Simulation summary

crystal & space group & system & theory & remark & result & expt. \\
\hline
EuNb4O6 & P4/mmm & - & r2SCAN & - & theoretical density 7.33 g cm⁻³; decomposition energy ΔEd (compound minus competing phases) 12 meV atom⁻¹; atomisation energy per atom 6.71 eV atom⁻¹; electronic density of states at the Fermi level N(EF) 0.23 per eV per atom & - \\
CsCu3Se2 & C2/m & - & r2SCAN & - & r2SCAN-calculated ε_inf 7.85 & - \\
LiGd2RuO6 & P21/c & - & a test of r2SCAN's magnetic order (no splitting calculated) & - & HSE06-calculated average altermagnetic (AM) splitting of opposite-spin bands 0.000 eV & - \\
BaPtTe & P63/mmc & - & r2SCAN & - & computed E_gap 0.00 eV & - \\
CsKPt3Se4 & Fmm2 & - & r2SCAN+rVV10 & - & theoretical density 7.29 g cm⁻³; decomposition energy ΔEd (compound minus competing phases) 33 meV atom⁻¹; atomisation energy per atom 4.20 eV atom⁻¹ & - \\
BBO & R-3 & - & r2SCAN & - & r2SCAN-calculated ε_inf 2.61 & - \\
BaUN3 & Pm-3m & - & PBE & - & net spin moment 0.00 μ_B/atom & - \\
HgAsO3 & P-31m & - & PBE & - & cell volume per atom 16.4 A^3/atom & - \\
CuFe2O2F4 & P42/mnm & - & r2SCAN+rVV10 & - & theoretical density 4.85 g cm⁻³; decomposition energy ΔEd (compound minus competing phases) 42 meV atom⁻¹; atomisation energy per atom 4.60 eV atom⁻¹ & - \\
NiCrF6 & Pn-3 & - & r2SCAN+U & - & cell volume per atom 12.3 A^3/atom & - \\
NaCo2F8 & P-1 & - & r2SCAN+U & the magnetic order is undecided & maximum local magnetic moment 2.98 Bohr magnetons; net magnetization 0.40 T; energy by which FM order is favored over the best competing order 0.0 meV per magnetic atom & - \\
KOH·5H2O & Cmm2 & - & r2SCAN+rVV10 & - & theoretical density 1.86 g cm⁻³; decomposition energy ΔEd (compound minus competing phases) 23 meV atom⁻¹ & - \\
Tl2SrO2F4 & Ccce & - & r2SCAN & - & net spin moment 0.00 μ_B/atom & - \\
GdHgCd & P63/mmc & - & PBE & - & theoretical density 10.40 g cm⁻³; decomposition energy ΔEd (compound minus competing phases) -1 meV atom⁻¹; atomisation energy per atom 1.95 eV atom⁻¹; electronic density of states at the Fermi level N(EF) 0.79 per eV per atom & - \\
Al(OH)F2 & I4122 & - & PBE & - & computed E_gap 4.98 eV & - \\
KNaO & C2/c & - & PBE & - & net spin moment 0.00 μ_B/atom & - \\
In4Sb3P & Pmm2 & - & r2SCAN+rVV10 & - & net spin moment 0.00 μ_B/atom & - \\
DyPtAuIn & R-3m & - & PBE & - & formation enthalpy -0.81 eV atom⁻¹ & - \\
Ac2MgVO6 & Pmna & - & PBE+U & - & cell volume per atom 12.8 A^3/atom & - \\
PdZrF6 & R-3 & - & r2SCAN & - & net spin moment 0.00 μ_B/atom & - \\
Sr2NbMoO6 & P-1 & - & r2SCAN & - & cell volume per atom 13.0 A^3/atom & - \\
Na3AlZrBr10 & R3m & - & r2SCAN & - & net spin moment 0.00 μ_B/atom & - \\
Ca4GdMg4 & I4/mmm & - & PBE & - & formation enthalpy -0.08 eV atom⁻¹ & - \\
Cu2Be3Se4 & C2 & - & r2SCAN & - & net spin moment 0.00 μ_B/atom & - \\
rock salt barium telluride & - & - & r2SCAN+rVV10 & - & bulk modulus B0 32 GPa & bulk modulus 29.4 GPa (high-pressure x-ray diffraction) \\
KVO3 & C2/m & no spin & r2SCAN & - & computed E_gap 3.35 eV & KVO3 (Pbcm): band gap 3.1 eV (powder, 295 K, diffuse reflectance) \\
Mn3Ti2O8 & C2/m & - & r2SCAN & - & theoretical density 4.50 g cm⁻³; atomisation energy per atom 5.84 eV atom⁻¹ & - \\
Na4V2(PO4)3 & R-3c & - & r2SCAN & the magnetic order is undecided & net spin moment 0.24 μ_B/atom & - \\
Li3Sc3Te2O12 & R3 & - & r2SCAN+rVV10 & - & cell volume per atom 11.3 A^3/atom & - \\
BaBiScHfO6 & F-43m & - & r2SCAN & - & theoretical density 7.91 g cm⁻³; decomposition energy ΔEd (compound minus competing phases) 211 meV atom⁻¹; atomisation energy per atom 6.08 eV atom⁻¹ & - \\
V4C2N & P4122 & compare: mixture & LDA against the same mixture & - & E(compound) − E(competing-phase mixture) in DFT-LDA 38 meV atom⁻¹ & - \\
SrCuF5 & C2/c & - & r2SCAN & - & theoretical density 3.83 g cm⁻³; atomisation energy per atom 4.20 eV atom⁻¹ & - \\